SiO2 (Cc), at 9 GPa
functional: PET-OMAD-S (machine-learned potential)
volume: 11.8 Å³/atom
experiment: SiO2 (Cc) at ambient pressure: volume 14.74 Å³/atom (diffraction)

ordered Mg₀.₅Zn₀.₅Se (P3m1, no. 156), -1% biaxial strain in the (0001) plane
functional: HSE06@PBE
calculated band gap: 2.69 eV

LuN (Fm-3m)
functional: PW91
density of states within about 0.4 eV of the Fermi level: 0.047 states/eV per atom

CsCl (P6₃/mmc, no. 194)
functional: PBE+D3
calculated band gap: 4.45 eV
experiment: CsCl (CsCl type, Pm-3m): band gap 8.3 eV (mostly low-temperature values)

ordered AlP₀.₅As₀.₅ (P4̄m2, no. 115), +1.5% biaxial strain in the (001) plane
functional: DFT (LDA)
energy relative to the unstrained cell: 3.581 meV/atom
mean in-plane stress, positive in tension: 1.782 GPa

rutile-type RhO₂, -1.5% biaxial strain in the (110) plane
functional: DFT-PBEsol
strain normal to the (110) plane: 0.847 %

Hf₂MoNbN₄ (I4̄m2, no. 119)
functional: SevenNet-l3i5 (machine-learned potential)
lowest optical phonon at the zone centre (negative if imaginary): 70.32 cm⁻¹

SnSb (Fm3̄m, no. 225), on the lattice of SnAs
functional: DFT (r2SCAN)
mean Fermi velocity: 16.95 10⁵ m/s
Drude plasma energy (mean over directions): 9.597 eV
resistivity times mean free path, ρλ (mean over directions): 9.277 10⁻¹⁶ Ω m²

VWCP (R3m, no. 160)
functional: DFT-PBE
calculated band gap: 0.00 eV

Mg₃S₂ (R32, no. 155)
functional: PET-OMat-S (machine-learned potential)
remark: doubtful: the cell is unstable against strain in DFT
elastic constant C11: 56.53 GPa
elastic constant C12: 46.46 GPa
elastic constant C13: 26.12 GPa
elastic constant C33: 107.5 GPa
elastic constant C44: -46.26 GPa

TaMoC₂ (P6̄m2, no. 187)
functional: SevenNet-l3i5 (machine-learned potential)
elastic constant C44: 137.4 GPa
Poisson's ratio (Hill average): 0.268
longitudinal speed of sound in a polycrystal: 6.531 km/s
transverse speed of sound in a polycrystal: 3.679 km/s
elastic Debye temperature: 548.2 K

LuIn₃ (Pm3̄m, no. 221)
functional: DFT (r2SCAN)
volume: 23.7 Å³/atom
experiment: volume 23.59 Å³/atom (diffraction)